Formula  Symmetry  Case  Functional  Remark  Result  experiment
S₅SnZn₄  Imm2  on the lattice of SnZn4Se5  HSE  doubtful: the cells may differ in a second way, such as a distortion that only some of them made, so their differences needn't come from the stated change; without LO-TO splitting  maximum zone-center phonon frequency (no LO-TO splitting) 290 1/cm  -
F₂IRb  P6₃/mmc  -  r²SCAN  -  enthalpy of formation -2.05 eV/atom  -
Li₃PS₄ (lithium tetrathiophosphate)  P4̄3m  -  GGA-PBEsol  -  V/N 26.3 Å^3/atom  -
GeSiTi₂  P2/m  -  r²SCAN  doubtful  mean carrier speed at the Fermi energy 3.634 10⁵ m/s  -
Zn2Ge  Fm-3m  -  r²SCAN  -  electronic density of states near the Fermi level (within about 0.4 eV) 0.195 states/eV per atom; highest zone-center phonon frequency of the computed cell 199.1 1/cm  -
Au₃V  P4/nmm  -  HSE  -  electronic density of states near the Fermi level (within about 0.2 eV) 0.440 states/eV per atom  -
Ag₂Au₄BaSrZn₄  C2/m  at 6 GPa  GGA-PBEsol  without LO-TO splitting  maximum zone-center phonon frequency (no LO-TO splitting) 205 1/cm  -
Al₄S₃Se₃  Cm  -1% uniaxial strain along [001]  rVV10  -  V/N 21.8 Å^3/atom  -
C₂Hf₂NbTi  Pm  -  HSE  -  theoretical E_gap 0.00 eV  -
skippenite (Bi₂Se₂Te)  -  -0.75% biaxial strain in the (0001) plane  DFT-LDA  -  theoretical E_gap 0.42 eV  unstrained Bi2Se2Te (alloy, R-3m): band gap = 0.25 eV (ARPES at 10-80 K)
CNb₂Sb  R3̄m  -  r²SCAN  -  electron-phonon resistivity at 300 K 46.8 μΩ cm  -
MoNb₃Ru₂  Cmmm  +1.5% biaxial strain in the (001) plane  r²SCAN  without LO-TO splitting  maximum zone-center phonon frequency (no LO-TO splitting) 237 1/cm  -